Volume, by material and method

KCuO (I4/mmm): experiment: 19.82 Å³/atom (diffraction) | calculated: SevenNet-l3i5 (machine-learned potential) 20.26 Å³/atom; MACE-MPA-0 (machine-learned potential) 20.62 Å³/atom; DFT-PBE 20.5 Å³/atom; DFT-PBEsol 19.26 Å³/atom; DFT-HSE06 20.08 Å³/atom
C2H6O2S (Cmcm): experiment: 9.22 Å³/atom (4 K, diffraction) | calculated: r2SCAN+D4 9.1 Å³/atom; SevenNet-0+D3(BJ) (machine-learned potential) 8.744 Å³/atom; r2SCAN+rVV10 8.92 Å³/atom
Ca2Fe2O5 (Pnma): experiment: 12.46 Å³/atom (300 K, diffraction); 12.38 Å³/atom (diffraction); 12.40 Å³/atom (diffraction); 12.46 Å³/atom (diffraction) | calculated: DFT-HSE06 12.4 Å³/atom; DFT-PBE 12.58 Å³/atom; DFT-r2SCAN 12.33 Å³/atom; DFT-PBEsol 12.04 Å³/atom; DFT (LDA) 11.18 Å³/atom
ZnN2H4Te (P21): experiment: 13.15 Å³/atom (293 K, diffraction) | calculated: PET-OMAD-S (machine-learned potential) 12.76 Å³/atom; DFT (LDA) 12.12 Å³/atom; DFT-r2SCAN 13.3 Å³/atom; r2SCAN+D4 12.87 Å³/atom; DFT-PBEsol 12.83 Å³/atom
C6H16Br2GeP2 (C2/c): experiment: 11.41 Å³/atom (120 K, diffraction) | calculated: r2SCAN+rVV10 11.11 Å³/atom
Na4Sn3F10 (C2/c): experiment: 18.19 Å³/atom (diffraction) | calculated: DFT-r2SCAN 17.2 Å³/atom
C18H10F12I2N2 (P-1): experiment: 12.74 Å³/atom (273 K, diffraction) | calculated: r2SCAN+rVV10 11.59 Å³/atom
C3H5N3O8 (Cmc21): experiment: 10.48 Å³/atom (293 K, diffraction) | calculated: r2SCAN+D4 9.989 Å³/atom; rVV10 10.02 Å³/atom; r2SCAN+rVV10 9.72 Å³/atom; PET-OMat-S+D3(BJ) (machine-learned potential) 10.49 Å³/atom; DFT (LDA) 9.165 Å³/atom
fergusonite CeNbO4: experiment: 13.54 Å³/atom (100 K, diffraction) | calculated: DFT-r2SCAN 13.62 Å³/atom; r2SCAN+U 13.68 Å³/atom; CHGNet 0.3.0 (machine-learned potential) 13.69 Å³/atom; DFT-PBEsol 12.91 Å³/atom; SevenNet-l3i5 (machine-learned potential) 13.61 Å³/atom
meridianiite (MgSO4·11H2O): experiment: 8.99 Å³/atom (5 K, diffraction); 8.99 Å³/atom (4 K, diffraction); 9.06 Å³/atom (250 K, diffraction); 8.97 Å³/atom (110 K, diffraction) | calculated: r2SCAN+rVV10 8.65 Å³/atom
C5H9NO4 (Ibam): experiment: 9.44 Å³/atom (295 K, diffraction) | calculated: r2SCAN+rVV10 8.76 Å³/atom
La4Pd10In21 (C2/m): experiment: 21.19 Å³/atom (diffraction) | calculated: DFT-r2SCAN 21.75 Å³/atom